First-principles data

compound; symmetry; measured; method; magnetic moment [μB/atom]
AmLiFr₂I₆; Fm-3m, no. 225; -; r2SCAN+rVV10; 0.60
PaLiNaBr₆; P-31c, no. 163; -; r2SCAN+rVV10; 0.11
VMgLi₂F₆; R3, no. 146; -; r2SCAN+U; 0.30
RuFeRbAs₂; I-4m2, no. 119; -; r²SCAN; 0.00
Ga₅Co₁₁Mn₄; R-3m, no. 166; -; r²SCAN; 0.00
Os₃Eu₂B₅; C2, no. 5; -; r²SCAN; 0.00
Na4Yb2GeP4; Cc; -; r²SCAN; 0.01
Al₈Fe₄Gd; I4/mmm, no. 139; -; r²SCAN; 0.00
Ag2CuP2O7; C2/c; -; r2SCAN+U; 0.00
KNa4Cu3Cl12; Im-3; -; r²SCAN; 0.10
V₃Sr₂O₈; C2/m, no. 12; -; r2SCAN+U; 0.23
Pt₃NiMn; Cmcm, no. 63; -; r²SCAN; 0.00
VBaNa₂Se₄; I-42m, no. 121; -; r2SCAN+rVV10; 0.12
Ti₂Sr₂O₅; Cc, no. 9; -; r2SCAN+U; 0.22
Rh₁₂RuFe₃; P4/mmm, no. 123; -; r²SCAN; 0.25
InCoMn₂; Imm2, no. 44; InCoMn2 (F-43m): saturation moment per atom 0.475 μB (polycrystal, 5 K, SQUID); r²SCAN; 0.00